First-principles data

Calculations on CaCu2Si2 in I4/mmm with PBE yield a lattice parameter a of 4.066 Å, a c of 9.882 Å, a D_calc of 4.540 g/cm^3, a mean nearest-neighbour (NN) spacing of 2.534 Å and a minimum interatomic distance of 2.375 Å. Experiment gives it a = 4.04, c = 10 Å (diffraction).
Calculations on WMoSe3Te in P2/m with LDA yield a calculated lowest direct band-gap energy E_dir of 0.960 eV.
With PBEsol, we obtain for HfZrSi2O8 in P2 an ε(0) of 17.6.
Calculations on the (001) surface of GeSi3 in C2/m (6.7 Å film, hydrogen-capped) with HSE06@PBE yield a calculated E_gap of 2.45 eV.
With rev-vdW-DF2, we obtain for TiFeCl6 in R3 a largest on-site spin moment of 3.530 Bohr magnetons.
Calculations on a (10-10)-oriented film of SnCu (approximately 11 Å thick) with RPBE yield a work function of 4.09 eV.
Calculations on selenium incorporated on the phosphorus sublattice (site 2 of 2) in ordered AlP0.75As0.25 in P-4m2 (+1.5% biaxial strain in the (001) plane, 1/12 doping) with TPSS (remark: doubtful: it includes the strain energy of another functional's geometry) yield a ΔE_sub of 0.53 eV.
With r2SCAN, we obtain for a (110) slab of Nb4Ta2C3 in C2/m (film 9.2 angstroms in thickness) a work function of 3.24 eV.
With PBE, we obtain for a (100) slab of LiBeAs in P4/nmm (film 11.3 angstroms in thickness) a mean nearest-neighbour (NN) spacing of 2.387 Å, an extent of the slab's atomic coordinates along the surface normal of 9.521 Å and a minimum interatomic distance of 2.193 Å.
Calculations on a neutral cadmium vacancy in MgCdZnO3 in Imm2 (30-atom host supercell) with PBEsol yield a total magnetic moment per cell of 2 Bohr magnetons and a largest on-site spin moment of 0.271 Bohr magnetons.
Calculations on a sheet of Sn2GeSe6 with PBEsol yield an ionization energy of 5.78 eV.
With r2SCAN, we obtain for a (11-20) slab of In2GaP2Sb in P3m1 (film 6.4 angstroms in thickness) an electron affinity (EA) of 4.50 eV.